When ordered Ti2MnRh2AuAl1.5Ga0.5 [#42] (+1.5% strain applied along the [010] axis) is calculated with PET-OMAD-S (machine-learned potential), the strain-induced change in total energy is 1.828 meV per atom and the uniaxial stress σ (positive in tension) is 2.894 GPa. We ran r2SCAN on TaO2 [I41/a] and found that its electron band mass is 1.45 m_0. We ran r2SCAN on HfTlAg3S4 [#215] and found that its enthalpy of formation is -0.72 eV per atom. We ran HSE06+D3 on phosphorus [#166] and found that its electron band mass is 0.51 m_0. When P (black phosphorus, Cmce) is measured, the electron mass is 0.291 m_e (single crystal, cyclotron mass, field perpendicular to ac plane, 1.3-3.2 meV, cyclotron resonance). We ran r2SCAN+rVV10 on MnPd [P4/mmm] and found that its V/N is 14.7 Å3/atom. In experiments on it, the volume is 14.84 Å³/atom (diffraction). When Ni4CoFe3 [#12] is calculated with MACE-MPA-0 (machine-learned potential) (remark: without LO-TO splitting), the maximum zone-center phonon frequency (no LO-TO splitting) is 249 cm-1. We ran r2SCAN on Mn2Ni5Cu [#139] and found that its net magnetization is 1.27 μB/atom. When BiCuS2 [#166] is calculated with r2SCAN+D3(BJ), the calculated band gap is 0.31 eV. In experiments on BiCuS2 (Pnma), the band gap is 1.65 eV (approximate value). We ran HSE06+D3(BJ) on C18H18Br2N2O2 [#2] (at a pressure of 2 GPa) and found that its calculated band gap is 4.26 eV. We ran MVS on Pd4MgSr2Sb3 [#115] and found that its calculated band gap is 0.00 eV. We ran MACE-MPA-0 (machine-learned potential) on NiPt2Rh3 [#12] (remark: without LO-TO splitting) and found that its maximum zone-center phonon frequency (no LO-TO splitting) is 224 cm-1. When TlCu7 [#225] is calculated with HSE06, the enthalpy of formation is 0.11 eV per atom. When chalcopyrite silver indium telluride ((100)-plane biaxial strain: +0.5%) is calculated with HSEsol, the calculated band gap is 0.87 eV. Experimentally, unstrained AgInTe2 (I-42d) has a band gap of 0.96 eV. We ran PBEsol on PdAuAg2Sn6 [P2] (-1.6% uniaxial strain along [100]) and found that its average DOS within approximately ±0.2 eV of the Fermi level is 0.417 states/eV per atom, its strain-induced change in total energy is 0.692 meV per atom and its uniaxial stress σ (positive in tension) is -0.345 GPa. When Zr2Pt2GaBi [I-42d] is calculated with PBEsol, the hole conductivity effective mass (directional harmonic mean) is 0.506 m_0, the isotropic shear modulus μ (Hill approximation) is 57.70 GPa, the modulus of elasticity (Hill average) is 152.0 GPa, the elastic modulus C11 is 201.8 GPa and the elastic modulus C12 is 107.6 GPa. We ran r2SCAN on NbCdF6 [#225] and found that its B0 is 77 GPa. We ran r2SCAN on Hg4Cd3SSe6 [#8] and found that its enthalpy of formation is -0.45 eV per atom. We ran PET-MAD-S 1.6 (machine-learned potential) on Cu [Fm-3m] and found that its isotropic shear modulus μ (Hill approximation) is 44.27 GPa, its modulus of elasticity (Hill average) is 119.5 GPa, its elastic modulus C11 is 164.2 GPa, its elastic modulus C12 is 115.9 GPa, its elastic modulus C44 is 66.29 GPa and its VRH Poisson's ratio is 0.349. Experiment gives it a shear modulus of 46 GPa (99.90% pure), a Young's modulus of 129.8 GPa (298 K, OFHC grade), a C11 of 168.4 GPa (fcc), a C12 of 121 GPa (single crystal, 300 K), a C44 of 75 GPa (cubic, single crystal, 298 K) and a Poisson's ratio of 0.33 (fcc, approximate). We ran LDA (VWN) on CuCa [#221] and found that its average DOS within approximately ±0.2 eV of the Fermi level is 0.764 states/eV per atom and its mean Fermi velocity ⟨vF⟩ is 5.926 10⁵ m/s. When Sb2Ga3As5 [#44] is calculated with r2SCAN, the calculated band gap is 0.77 eV. We ran r2SCAN+rVV10 on Al2GaZr [#123] and found that its average DOS within approximately ±0.2 eV of the Fermi level is 0.437 states/eV per atom and its mean Fermi velocity ⟨vF⟩ is 7.197 10⁵ m/s. When TiCu2MgTe4 [#82] is calculated with PBEsol (remark: doubtful), the electron band mass is 0.73 m_0. We ran HSE06 on Zn2AgMgTe4 [#40] (using the MgAgZn2Se4 cell parameters) and found that its average DOS within approximately ±0.4 eV of the Fermi level is 0.239 states/eV per atom. We ran N12 on In4N3P [#8] ((001) biaxial strain, ε∥ = +2.4%, ε⊥ = 0) and found that its strain-induced change in total energy is 13.96 meV per atom and its average of the two in-plane principal stresses (tension taken as positive) is 5.269 GPa.